First-principles data

When MgSnCdZnO$_{4}$ (Pmmm) is calculated with DFT-HSE06, the calculated band gap is 0.0 eV.

We ran PW91 on AlN (F-43m) and found that its calculated band gap is 3.4 eV. Measurements on it find a band gap of 5.34 eV (zinc blende, indirect).

We ran DFT-PBEsol on a sheet of WS$_{2}$ (P6$_{3}$/mmc) (2 layers) and found that its calculated band gap is 1.3 eV. As measured, WS2 (single layer 1H, P63/mmc) has a band gap of 2.4 eV (monolayer, film).

We ran DFT-PBEsol on RbNaH$_{2}$ (P4/mmm) and found that its calculated band gap is 1.9 eV.

When a sheet of SiS$_{2}$ (P4$_{2}$/nmc) (1 layer) is calculated with r2SCAN+D3(BJ), the calculated band gap is 2.1 eV.

We ran HSE06@PBE on Zn$_{4}$Se$_{2}$TeS (100) (I$\bar{4}$2m) (14.2 Å film) and found that its calculated band gap is 1.4 eV.

We ran PBE+D4 on CuZnSSe (11$\bar{2}$0) (P3m1) (7.6 Å film) and found that its calculated band gap is 0.0 eV.

When diamond-cubic Ge (111) (Fd$\bar{3}$m) (16.6 Å film, hydrogen-capped) is calculated with DFT (LDA), the calculated band gap is 0.5 eV.

We ran DFT-PBEsol on BaTa$_{2}$O$_{6}$ (Pbam) and found that its calculated band gap is 2.9 eV. Experimentally, BaTa2O6 (orthorhombic) has a band gap of 4.1 eV.

When a sheet of 3R-MoS$_{2}$ (2 layers) is calculated with DFT-HSE06 (remark: doubtful: the step to a band edge, which was taken from another method's bands, may not hold here), the calculated band gap is 1.8 eV.

We ran DFT-PBE on phenacite-type Ge$_{3}$N$_{4}$ (0001) (7.7 Å film) and found that its calculated band gap is 0.8 eV.

We ran HSE06@PBE on orthorhombic Bi$_{2}$Se$_{3}$ (001) (5.7 Å film) and found that its calculated band gap is 1.2 eV. Experimentally, bulk Bi2Se3 (rhombohedral, R-3m) has a band gap of 0.3 eV (single crystal).

We ran HSE03 on a sheet of Al2SeS (R3m) (2 layers) and found that its calculated band gap is 2.3 eV.

We ran r2SCAN+rVV10 on a sheet of Bi$_{3}$SbTe$_{6}$ (Pm) (2 layers) and found that its calculated band gap is 0.8 eV.

We ran revPBE on the (100) surface of Pd2Ni5 (C2/m) (12.5 Å film) and found that its calculated band gap is 0.0 eV.

We ran DFT-HSE06 on Pb$_{3}$ZrHf$_{2}$O$_{9}$ (Amm2) and found that its calculated band gap is 3.7 eV.

We ran PBE+D3(BJ) on a sheet of Sb$_{4}$S$_{3}$Se$_{3}$ (Pm) (1 layer) and found that its calculated band gap is 1.0 eV. As measured, Sb4S3Se3 (alloy, Pnma) has a band gap of 1.33 eV (nanostructure, optical absorption).

We ran DFT-HSE06 on Sn$_{2}$SSe (11$\bar{2}$0) (R$\bar{3}$m) (4.2 Å film) and found that its calculated band gap is 1.9 eV.

When Al$_{5}$PAs$_{3}$Sb (010) (Imm2) (4.1 Å film) is calculated with DFT-HSE06, the calculated band gap is 2.1 eV.

When TiGe$_{2}$ (010) (Immm) (8.8 Å film) is calculated with DFT-PBE, the calculated band gap is 0.0 eV. Experimentally, bulk TiGe2 (Fddd) has a band gap of 0 eV (metallic, no gap).

We ran DFT-PBEsol on ScBS$_{3}$ (I$\bar{4}$m2) and found that its calculated band gap is 0.0 eV.

We ran DFT-HSE06 on a sheet of CdI2-type SnSe$_{2}$ (3 layers) and found that its calculated band gap is 1.3 eV. Measurements on bulk SnSe2 (1T layered hexagonal (trigonal), P-3m1) find a band gap of 1.0 eV (optical absorption).

We ran DFT-PBEsol on Cd4HgTe5 (I-4) and found that its calculated band gap is 0.3 eV. Experiment gives Cd4HgTe5 (alloy, F-43m) a band gap of 1.05 eV (300 K, optical transmission).

We ran HSE06@PBE on HfGe$_{2}$Si$_{3}$N$_{8}$ (Cm) and found that its calculated band gap is 2.9 eV.

When AlGaB2N2As2 (Pmm2) is calculated with mBJ, the calculated band gap is 0.3 eV.

When B$_{2}$NP (P3m1) is calculated with DFT-HSE06, the calculated band gap is 1.2 eV.

We ran HSE06@PBE on SnSi$_{3}$ (C2/m) and found that its calculated band gap is 0.7 eV.

When polar orthorhombic ZrO$_{2}$ (100) (13.3 Å film) is calculated with RPBE, the calculated band gap is 3.6 eV. Experimentally, bulk ZrO2 (phase not stated) has a band gap of 5.8 eV (indirect).

We ran PW91 on CsCl-type LaZn (Pm-3m) and found that its calculated band gap is 0.0 eV. When it is measured, the band gap is 0 eV (B2, a metal, no gap).

When vacancy-ordered double perovskite Cs$_{2}$HfCl$_{6}$ (111) (11.9 Å film) is calculated with HSE06@PBE, the calculated band gap is 5.9 eV. Experiment gives bulk Cs2HfCl6 (Fm-3m) an optical gap of 5.6 eV (powder, photoluminescence excitation maximum of the intrinsic 375 nm emission).

When B1 CsI (110) (10.8 Å film) is calculated with HSE06@PBE, the calculated band gap is 4.5 eV. In experiments on bulk CsI (phase not stated), the band gap is 6.2 eV (Tl-activated, approximate).

When the (100) surface of NiSb2 (Pnnm) (13.1 Å film) is calculated with DFT-PBE, the calculated band gap is 0.0 eV.